DFT results

At the DFT (r2SCAN) level, SnSSe in Imma shows a unit-cell parameter a of 7.471 Å, a cell length b of 7.690 Å and a lattice constant c of 10.62 Å.
At the DFT (r2SCAN) level, Al2GaAs3 in P3m1 shows a theoretical largest eigenvalue gap in the neighborhood of the Fermi level of 1.593 eV and a theoretical E_LUMO − E_HOMO of 1.593 eV.
According to DFT (PBE), Hg5CdSe5S in Pm has a S–neighbour distance averaged over the 4 closest atoms of 2.615 Å and a Se–neighbour distance averaged over the 4 closest atoms of 2.702 Å.
According to DFT (LDA), the (11-20) surface of NbVN2 in P-6m2 (8.6 Å film) (remark: doubtful: it includes the strain energy of another functional's geometry) has an E_surf of 3.02 J/m^2.
According to optB88-vdW, GaAgAsBr in Cc (remark: doubtful: it includes the strain energy of another functional's geometry) has a heat of formation of -0.29 eV/atom.
At the RPBE level, a neutral Se-on-S antisite in Li3PS2Se2 in Fmm2 (32-atom cell, from the pure elements) (remark: doubtful: it includes the strain energy of another functional's geometry) shows a formation energy of 0.39 eV.
At the DFT (PBEsol) level, V_Zr^0 in a sheet of ZrHf2S6 (36-site supercell) shows a vertical height h between the lowest and highest atoms of 3.933 Å, an average nearest-neighbor outward relaxation at the defect site of -0.300 Å and a maximum change in position of a host atom of 0.776 Å.
At the DFT (LDA) level, a 2D sheet of TiPBr in P3m1 (5 layers thick) (remark: doubtful: the smearing may have much effect on the result) shows an E_vac − E_VBM of 4.39 eV.
According to PET-OMat-S (machine-learned potential), SiGe5N8 in Pm has an average volume per atom of 12.3 Å3/atom.
According to PET-OMat-S (machine-learned potential), As_Se (next to 3 Nb) in MoNbSe4 in P-6m2 (1/16 substitution) (remark: doubtful: it includes the strain energy of another functional's geometry) has a substitution energy of 1.56 eV.
According to PBE+D3(BJ), the (11-20) surface of GaAlO3 in R3c (4.9 Å film) (remark: doubtful: it includes the strain energy of another functional's geometry) has an E_surf of 1.90 J/m^2.
According to PET-MAD-S 1.6 (machine-learned potential), InGaSb2 in P3m1 has a shear modulus (VRH average) of 24.62 GPa, a Hill Young's modulus EH of 62.35 GPa, a C11 of 79.66 GPa, a C12 of 29.91 GPa, a C13 of 21.43 GPa and a C33 of 95.42 GPa.
At the optB88-vdW level, a 2D sheet of WSSe in Cm (2 layers thick) shows a theoretical Eg of 1.27 eV. Experiment gives WSSe (P3m1) an optical gap of 1.9 eV (film, 1 layer, 0 K, photoluminescence).
According to DFT (PBEsol), B19′ TiNi(010) (slab thickness = 11.9 Å) has an average nearest-neighbor distance of 2.441 Å, a slab thickness d between the centres of the outermost atoms of 9.813 Å and a shortest nearest-neighbor distance of 2.405 Å.
According to DFT (PBE), V_C^0 (6-fold site) in Al4C3 in C2/m ((11-20) biaxial strain ε = +1.2%, 28-atom cell, Al-rich limit) has a formation energy of 2.18 eV.
At the DFT (PBE) level, Au(111) (slab thickness = 4.7 Å) shows a N(E) within ~0.2 eV of EF of 0.308 states/eV per atom.
At the DFT (PBE) level, a neutral Ba vacancy in double perovskite Ba2MgWO6 in Fm-3m (30-atom cell) shows an average nearest-neighbor outward relaxation at the defect site of 0.039 Å and a maximum change in position of a host atom of 0.097 Å.
According to DFT (PBEsol), NiPtGeSi in P21/m has a N(E) within ~0.2 eV of EF of 0.365 states/eV per atom.
At the DFT (r2SCAN) level, the (110) surface of zinc-blende NbN in F-43m (6.7 Å film) shows a workfunction of 4.13 eV. Experiment gives NbN (phase not stated) a work function of 3.92 eV.
At the r²SCAN+rVV10 level, half-Heusler NiYSb shows an electron effective mass of 0.76 m0.
According to PET-OMat-S+D3(BJ) (machine-learned potential), the (010) face of sinoite (Si2N2O) (slab thickness = 8.3 Å) has an E_surf of 2.33 J/m^2.
According to DFT (r2SCAN), Bi substituting for Hf in HfZr2TiO8 in I-4 (1 in 4) has a total spin moment ms of the cell of 1 Bohr magnetons and a largest on-site spin moment of 0.140 Bohr magnetons.
According to PBE+D3(BJ), Cl substituting for S in AgGaOS in Pmm2 (25% Cl) has a N(E) within ~0.4 eV of EF of 0.129 states/eV per atom.
At the DFT (LDA) level, MgHgS2 in P3m1 shows an electron effective mass of 0.09 m0.
At the DFT (r2SCAN) level, TiZrHfN3(010) in Imm2 (slab thickness = 6.7 Å) shows a N(E) within ~0.2 eV of EF of 0.358 states/eV per atom.
According to DFT (PBE), Bi_Te (site 2 of 5) in Mg6SeTe5 in P3m1 (doped with 20% bismuth) has a unit-cell parameter a of 4.493 Å, a lattice constant c of 23.00 Å, a mean dopant-site bond length (CN = 4) of 2.966 Å and a relative change in volume per atom of 1.141 %.
At the DFT (LDA) level, Na2KN9 in C2/m (remark: doubtful: it includes the strain energy of another functional's geometry) shows a heat of formation of -0.33 eV/atom.
According to DFT (r2SCAN), MgSrC2O6 in Pmc21 has a hole effective mass mh* harmonically averaged over directions of 2.374 m0.
According to MACE-MPA-0+D3(BJ) (machine-learned potential), Hf5ZrSi2O16 in I-4m2 has a heat of formation of -3.55 eV/atom.
According to DFT (PBE), ZnHg2TeS2 in Imm2 has a heat of formation of -0.31 eV/atom.
At the DFT (r2SCAN) level, SnNiLaH2(11-20) in P63/mmc (slab thickness = 6.7 Å) shows an E_surf of 1.25 J/m^2.
According to DFT (r2SCAN), the (010) surface of Ni2Ge in Pnma (7.6 Å film) has a N(E) within ~0.2 eV of EF of 0.608 states/eV per atom.